crystal; space group; functional; result; lab value
ZrMn₂N₄; Fd3̄m; r2SCAN meta-GGA; "maximum magnetic moment on an individual atom 2.70 μB; volume magnetization μ0M 0.92 T; E(lowest non-FM order) − E(FM) 3.4 meV per magnetic atom"; -
ScW3OsB5; Cmcm; r2SCAN meta-GGA; total magnetic moment per atom 0.03 μB per atom; -
Na3TaTe4; P-43m; r²SCAN+rVV10, for its lowest face; "γs 0.18 J/m^2; ionisation potential (IP) of the facet 3.93 eV"; -
Fe₂PbSe₄; I4/m; r²SCAN+rVV10; "maximum magnetic moment on an individual atom 3.28 μB; volume magnetization μ0M 0.00 T; E(lowest non-FM order) − E(FM) -481.4 meV per magnetic atom"; -
actinium oxyfluoride (AcOF); R3̄m; r²SCAN+rVV10; "crystallographic density Dx 8.26 g/cm^3; energy relative to competing phases -55 meV per atom; energy of cohesion 6.70 eV atom⁻¹"; AcOF (CaF2 type, Fm-3m): density = 8.28 g/cm³ (X-ray density from lattice constants, X-ray diffraction)
Y4Fe3IrSi4; P-4m2; r2SCAN meta-GGA; ΔEf -0.67 eV atom⁻¹; -
InCoLi₂O₄; C2/m; r²SCAN+U; "crystallographic density Dx 5.53 g/cm^3; energy relative to competing phases 49 meV per atom"; -
VCu₂KSe₄; Ama2; r2SCAN meta-GGA; volume 24.8 A^3/atom; volume = 24.37 Å³/atom (293 K, diffraction)